## NiCuTe in No. 216, (001) in-plane biaxial strain of -1%
HISS+SOC results
calculated band gap: 0.00 eV

## AlN in No. 225, pressure: 15 GPa
HSE06 results
calculated band gap: 6.61 eV
measured: AlN (phase not stated): band gap = 6.08 eV (2 K, strain-free, from free exciton energies)

## CdAl2SnO6 in No. 164
SevenNet-0+D3(BJ) (machine-learned potential) results
lowest optical phonon at the zone centre (negative if imaginary): 61.78 cm⁻¹

## C54 TiGe2 in No. 70, -1.5% [001] uniaxial strain, lateral dimensions fixed
PBEsol results
density of states within about 0.2 eV of the Fermi level: 0.342 states/eV per atom
energy relative to the unstrained cell: 3.543 meV/atom
uniaxial stress, positive in tension: -5.233 GPa

## Sc2SeS in P63/mmc
PET-OMat-S (machine-learned potential) results
formation energy: -1.79 eV/atom

## TiMo3S5Te3 in No. 156
rVV10 results
density of states within about 0.4 eV of the Fermi level: 0.314 states/eV per atom
shear modulus (Hill average): 24.51 GPa
Young's modulus (Hill average): 62.74 GPa
elastic constant C11: 131.2 GPa
elastic constant C12: 49.13 GPa
elastic constant C13: 14.20 GPa

## MgRh5 in No. 155, pressure: 12 GPa
PBEsol results
remark: without LO-TO splitting
highest zone-center phonon: 363 cm-1

## wurtzite CdSe in P63mc, -1% biaxial strain in the (11-20) plane
PBEsol+D3(BJ) results
volume: 26.9 Å³/atom
measured: unstrained CdSe (P63mc): volume = 28.05 Å³/atom (diffraction)

## RuPdCuGa in No. 47
LDA results
remark: doubtful: it includes the strain energy of another functional's geometry
formation energy: -0.20 eV/atom

## NaBeAs in P63/mmc
MS0 results
calculated band gap: 1.81 eV

## Ru2AlCu in No. 166
PET-OMat-S (machine-learned potential) results
bulk modulus: 195 GPa

## SrAuIn2Ge in No. 107
r²SCAN results
density of states within about 0.2 eV of the Fermi level: 0.235 states/eV per atom
Drude plasma energy (mean over directions): 4.433 eV
Drude plasma energy (in the basal plane): 5.057 eV
Drude plasma energy (along c): 2.795 eV
resistivity times mean free path, ρλ (mean over directions): 23.74 10⁻¹⁶ Ω m²
resistivity times mean free path, ρλ (in the basal plane): 18.44 10⁻¹⁶ Ω m²

## GaB2P2Sb in P3m1
PBEsol results
volume: 16.5 Å³/atom

## CuInSiSe4 in No. 82
PBEsol results
remark: doubtful
static dielectric constant: 11.7

## KSrRhF6 in No. 149, (11-20) in-plane biaxial strain of +0.5%
HSE06 results
calculated band gap: 4.51 eV

## Mg3CdHgSeTe4 in No. 8
r²SCAN results
formation energy: -0.82 eV/atom

## Zr2AuZn in No. 123
AM05 results
density of states within about 0.2 eV of the Fermi level: 0.969 states/eV per atom
mean Fermi velocity: 3.565 10⁵ m/s

## Hf2AuB2 in No. 65
PET-OMAD-S (machine-learned potential) results
volume: 13.5 Å³/atom

## WCuNi2 in I-4m2
MACE-MPA-0 (machine-learned potential) results
shear modulus (Hill average): 87.47 GPa
Young's modulus (Hill average): 232.6 GPa
elastic constant C11: 285.4 GPa
elastic constant C12: 202.2 GPa
elastic constant C13: 183.9 GPa
elastic constant C33: 341.2 GPa

## Ba2Ag6AlGa3 in No. 187
PBEsol results
lowest optical phonon at the zone centre (negative if imaginary): 48.95 cm⁻¹

## Si2CGe in P-4m2, at 2.5 GPa
HSE06 results
density of states within about 0.2 eV of the Fermi level: 0.087 states/eV per atom

## Rb2SeBr4 in No. 139, (110) in-plane biaxial strain of -1%
r²SCAN results
volume: 38.0 Å³/atom

## TaPd2P2 in No. 164
r²SCAN results
resistivity times mean free path, ρλ (along c): 10.68 10⁻¹⁶ Ω m²

## WPtRh in No. 107
optB86b-vdW results
resistivity times mean free path, ρλ (along c): 18.18 10⁻¹⁶ Ω m²